Simulation summary

HfTi3CN in Amm2, -3% uniaxial strain along [100]; DFT (PBEsol); lattice constant a: 3.025 Å; lattice constant b: 7.019 Å; lattice constant c: 7.344 Å; density: 7.415 g/cm³; mean distance to the nearest neighbour: 2.089 Å; shortest distance from C to its first shell of neighbours: 2.068 Å
In4As3P in P-43m; DFT (PBE); lattice constant a: 6.133 Å; density: 5.148 g/cm³; mean distance to the nearest neighbour: 2.633 Å; shortest distance from As to its first shell of neighbours: 2.671 Å; longest distance from As to its first shell of neighbours: 2.671 Å
TaSi4C3Ge2 in P3m1, at 0.5 GPa; rVV10; lattice constant a: 3.057 Å; lattice constant c: 18.07 Å; density: 5.387 g/cm³; mean distance to the nearest neighbour: 2.099 Å; shortest distance from Ta to its first shell of neighbours: 2.124 Å; longest distance from Ta to its first shell of neighbours: 2.124 Å
B2PN, sheet, +1.6% uniaxial strain along a shortest lattice vector; DFT (PBE); lattice constant a: 2.879 Å; lattice constant b: 5.035 Å; mean distance to the nearest neighbour: 1.571 Å; height between the outermost atoms: 0.000 Å; shortest distance from N to its first shell of neighbours: 1.457 Å; longest distance from N to its first shell of neighbours: 1.576 Å
SnSTe in P3m1, at 6 GPa; PBE+D3(BJ); lattice constant a: 3.789 Å; lattice constant c: 22.54 Å; density: 6.599 g/cm³; mean distance to the nearest neighbour: 2.728 Å; shortest distance from Te to its first shell of neighbours: 2.875 Å; longest distance from Te to its first shell of neighbours: 2.919 Å
Tl4AuNiLa in Pnma; DFT (PBE); lattice constant a: 19.54 Å; lattice constant b: 4.713 Å; lattice constant c: 7.400 Å
ZrHf2GeO8 in R3m; DFT (PBEsol); lattice constant a: 3.526 Å; lattice constant c: 34.37 Å; density: 8.736 g/cm³; mean distance to the nearest neighbour: 2.117 Å
high quartz (SiO2), -1% uniaxial strain along [0001]; DFT (r2SCAN); lattice constant a: 5.083 Å; lattice constant c: 5.489 Å; density: 2.437 g/cm³; mean distance to the nearest neighbour: 1.608 Å; shortest distance from O to its first shell of neighbours: 1.608 Å; longest distance from O to its first shell of neighbours: 1.608 Å; vs expt.: unstrained SiO2 (high-quartz, P6422): a = 5.02, c = 5.48 Å (high-temperature form); unstrained SiO2 (β-quartz, P6222): density 2.53 g/cm³
CsMnNiF5 in C2/c; PBE+U; lattice constant a: 8.811 Å; lattice constant b: 10.56 Å; lattice constant c: 6.774 Å; β of the conventional cell: 124.6 °
GeSiO4 in I-4, +2% uniaxial strain along [001]; DFT (PBEsol); lattice constant a: 4.950 Å; lattice constant c: 7.598 Å; density: 2.938 g/cm³; mean distance to the nearest neighbour: 1.650 Å; shortest distance from Si to its first shell of neighbours: 1.631 Å; longest distance from Si to its first shell of neighbours: 1.631 Å
Al2Ti in I4/mmm; DFT (PBEsol); lattice constant a: 2.864 Å; lattice constant c: 11.62 Å; density: 3.549 g/cm³; mean distance to the nearest neighbour: 2.779 Å; vs expt.: Al2Ti (I41/amd): density 3.512 g/cm³ (X-ray density)
SnGeO2 in P4/nmm, -1.5% biaxial strain in the (001) plane; rev-vdW-DF2; lattice constant a: 3.673 Å; lattice constant c: 9.311 Å; density: 5.904 g/cm³; mean distance to the nearest neighbour: 2.150 Å; shortest distance from O to its first shell of neighbours: 2.095 Å; longest distance from O to its first shell of neighbours: 2.204 Å
BaSrCoO3 in Imm2, at 3 GPa; DFT (PBEsol); lattice constant a: 3.749 Å; lattice constant b: 3.752 Å; lattice constant c: 12.62 Å; density: 6.209 g/cm³; mean distance to the nearest neighbour: 2.119 Å; mean distance from the Co site to its 4 nearest neighbours: 1.892 Å
WV in Cmmm, -1% biaxial strain in the (001) plane; DFT (PBEsol); lattice constant a: 3.039 Å; lattice constant b: 4.361 Å; lattice constant c: 4.304 Å; density: 13.67 g/cm³; mean distance to the nearest neighbour: 2.634 Å; shortest distance from W to its first shell of neighbours: 2.634 Å
SnSi3C2Ge2 in Cm, +1% biaxial strain in the (001) plane; DFT (r2SCAN); lattice constant a: 11.76 Å; lattice constant b: 3.657 Å; lattice constant c: 6.303 Å; density: 4.627 g/cm³; mean distance to the nearest neighbour: 2.065 Å; shortest distance from Si to its first shell of neighbours: 1.904 Å
rutile VO2 in P42/mnm, +2.4% biaxial strain in the (001) plane; DFT (PBEsol); lattice constant a: 4.649 Å; lattice constant c: 2.759 Å; density: 4.620 g/cm³; mean distance to the nearest neighbour: 1.909 Å; shortest distance from V to its first shell of neighbours: 1.909 Å; longest distance from V to its first shell of neighbours: 1.968 Å; vs expt.: unstrained VO2 (rutile, P42/mnm): a = 4.53, c = 2.869 Å (high-temperature tetragonal phase); unstrained VO2 (tetragonal, P42/mnm): density 4.65 g/cm³ (theoretical density)
LiYAgP2 in Pmmm, -2% uniaxial strain along [010]; DFT (PBEsol); lattice constant a: 3.863 Å; lattice constant b: 3.827 Å; density: 5.301 g/cm³; mean distance to the nearest neighbour: 2.509 Å; mean transverse strain: 0.739 %
B2 NbRu in Pm-3m; DFT (PBEsol); lattice constant a: 3.137 Å; density: 10.43 g/cm³; mean distance to the nearest neighbour: 2.717 Å; shortest distance from Ru to another atom: 2.717 Å; vs expt.: a = 3.185 Å (β austenite, B2, high-temperature phase)
V6CN5 in P2/m, +2% biaxial strain in the (001) plane; DFT (r2SCAN); lattice constant a: 5.137 Å; lattice constant b: 2.961 Å; lattice constant c: 7.035 Å; density: 6.016 g/cm³; mean distance to the nearest neighbour: 2.048 Å; shortest distance from N to its first shell of neighbours: 2.055 Å
NaScW2O8 in I-4; DFT (r2SCAN); lattice constant a: 5.066 Å; lattice constant c: 10.92 Å; density: 6.680 g/cm³; mean distance to the nearest neighbour: 1.889 Å; vs expt.: NaScW2O8 (P2/c): density 6.34 g/cm³ (single crystal)
LiKO8I2 in R-3m, at 5 GPa; DFT (PBEsol); lattice constant a: 5.524 Å; lattice constant c: 18.69 Å; density: 4.315 g/cm³; mean distance to the nearest neighbour: 1.880 Å
HgCd3O4 in C2/m; DFT (PBE); lattice constant a: 11.74 Å; lattice constant b: 3.477 Å; lattice constant c: 5.874 Å; density: 8.656 g/cm³; mean distance to the nearest neighbour: 2.177 Å; β of the conventional cell: 105.7 °
CaMnSi in P4/nmm, +0.75% uniaxial strain along [001]; DFT (PBE); lattice constant a: 3.936 Å; lattice constant c: 7.798 Å; density: 3.384 g/cm³; mean distance to the nearest neighbour: 2.602 Å; shortest distance from Mn to its first shell of neighbours: 2.394 Å; longest distance from Mn to its first shell of neighbours: 2.394 Å; vs expt.: unstrained CaMnSi (P4/nmm): a = 4.181, c = 7.143 Å (diffraction)
NiPdPt2Si4 in Pm; DFT (PBEsol); lattice constant a: 5.442 Å; lattice constant b: 3.507 Å; lattice constant c: 5.890 Å; density: 9.860 g/cm³; mean distance to the nearest neighbour: 2.371 Å; β of the conventional cell: 90.23 °
Mg4Cd3S4Se3 in R3m, +2.4% biaxial strain in the (11-20) plane; DFT (PBEsol); lattice constant a: 4.188 Å; lattice constant c: 72.47 Å; density: 3.705 g/cm³; mean distance to the nearest neighbour: 2.519 Å; shortest distance from Se to its first shell of neighbours: 2.561 Å; longest distance from Se to its first shell of neighbours: 2.663 Å
Sn7Ge3Si2 in P3m1, -1.6% uniaxial strain along [1-100]; DFT (PBE); lattice constant a: 4.368 Å; lattice constant c: 21.75 Å; density: 5.048 g/cm³; mean distance to the nearest neighbour: 2.627 Å; shortest distance from Ge to its first shell of neighbours: 2.499 Å; longest distance from Ge to its first shell of neighbours: 2.700 Å
ZnPbTe2 in P-6m2; rev-vdW-DF2; lattice constant a: 4.349 Å; density: 5.720 g/cm³; mean distance to the nearest neighbour: 2.784 Å
MnZnS2 in Cm; DFT (PBEsol); lattice constant a: 6.488 Å; lattice constant b: 3.812 Å; lattice constant c: 6.670 Å; density: 3.922 g/cm³; mean distance to the nearest neighbour: 2.306 Å; β of the conventional cell: 108.8 °
PbHfSi2O8 in Imm2, at 5 GPa; DFT (PBEsol); lattice constant a: 6.368 Å; lattice constant b: 6.394 Å; lattice constant c: 6.034 Å; density: 7.702 g/cm³; mean distance to the nearest neighbour: 1.805 Å; mean distance from the Hf site to its 6 nearest neighbours: 2.042 Å
Co2LaBaO6 in P4/mmm, +1% biaxial strain in the (001) plane; DFT (PBEsol); lattice constant a: 3.888 Å; lattice constant c: 7.493 Å; density: 7.183 g/cm³; mean distance to the nearest neighbour: 2.063 Å; shortest distance from Ba to its first shell of neighbours: 2.750 Å; longest distance from Ba to its first shell of neighbours: 2.802 Å; vs expt.: unstrained Co2LaBaO6 (P4/mmm): a = 3.9, c = 7.716 Å (X-ray powder diffraction)
SnHg2Se2Te in P3m1, at 1.5 GPa; DFT (PBE); lattice constant a: 4.200 Å; density: 8.572 g/cm³; mean distance to the nearest neighbour: 2.925 Å; mean distance from the Hg site to its 6 nearest neighbours: 2.953 Å
NiHoB4 in I4/mmm; DFT (PBE); lattice constant a: 7.510 Å; lattice constant c: 8.494 Å; vs expt.: a = 7.505, c = 8.506 Å (298 K)